First-principles data

PBEsol run on orthorhombic ordered ZrTa0.5Nb0.5N2 [Pmm2, #25] finished: volume = 11.0 Å³ per atom
GFN1-xTB (tight binding) run on Al3PAs2 [P3m1] finished: volume = 21.5 Å³ per atom
PBE run on hexagonal Pr8MnFe3 intermetallic [P6_3mc, #186] finished: volume = 27.1 Å³ per atom
r²SCAN run on orthorhombic RhCu2Al3 intermetallic [Fmm2, #42] finished: volume = 13.7 Å³ per atom
GFN1-xTB (tight binding) run on trigonal InB3N2As2 [P3m1, #156] finished: volume = 12.5 Å³ per atom
PBEsol run on monoclinic Cs2HgCl4 (cesium mercury chloride) [P2_1, #4] finished: volume = 35.7 Å³ per atom; vs measured: Cs2HgCl4 (Pnma): volume = 35.38 Å³/atom (diffraction)
PBEsol run on body-centered cubic K finished: volume = 70.7 Å³ per atom; vs measured: volume = 71.77 Å³/atom (66 K, diffraction)
PBEsol run on Al2CS [R3m] finished: volume = 15.5 Å³ per atom
PET-MAD-S 1.6 (machine-learned potential) run on orthorhombic V3GeN [Cmcm, #63] finished: volume = 11.7 Å³ per atom
PET-OMat-S (machine-learned potential) run on orthorhombic MnCoNi2 intermetallic [Pmmm, #47], uniaxial [100] strain of -0.8% finished: volume = 11.3 Å³ per atom
r²SCAN run on tetragonal Sr6CN2Se [P4/mmm, #123] finished: volume = 25.2 Å³ per atom
PET-OMat-S (machine-learned potential) run on B2 AlCo [Pm-3m, #221], (001) biaxial strain, ε = -1% finished: volume = 11.5 Å³ per atom
PBE run on tetragonal Mn2GaAl2Pb intermetallic [P4mm, #99] finished: volume = 17.0 Å³ per atom
PBE run on trigonal Ga2InBSb4 [P3m1, #156] finished: volume = 28.9 Å³ per atom
MACE-MPA-0 (machine-learned potential) run on rhombohedral CrAgSSe [R3m, #160], under 1.5 GPa pressure finished: volume = 19.8 Å³ per atom
CHGNet 0.3.0 (machine-learned potential) run on orthorhombic TaW intermetallic [Cmmm, #65] finished: volume = 17.1 Å³ per atom
PBE run on trigonal CdCu3O4 (cadmium copper oxide) [P3m1, #156] finished: volume = 12.9 Å³ per atom
AM05 run on trigonal Al2InAsSb2 [P3m1, #156] finished: volume = 29.0 Å³ per atom
PET-OMat-S (machine-learned potential) run on SiGe3 [C2/m] finished: volume = 22.9 Å³ per atom
PBEsol run on 3C-SiC [F-43m], +3% biaxial strain in the (111) plane finished: volume = 10.9 Å³ per atom; vs measured: unstrained SiC (F-43m): volume = 10.35 Å³/atom (diffraction)
PBEsol run on WFe [Cmmm] finished: volume = 13.4 Å³ per atom
PBE run on orthorhombic SnSi2O6 [C222, #21], under 4 GPa pressure finished: volume = 15.9 Å³ per atom
PBE run on MnGaGe [P4/nmm], -1% biaxial strain in the (100) plane finished: volume = 15.1 Å³ per atom
PBE+D3(BJ) run on CuSbF2I2 [P4mm] finished: volume = 22.4 Å³ per atom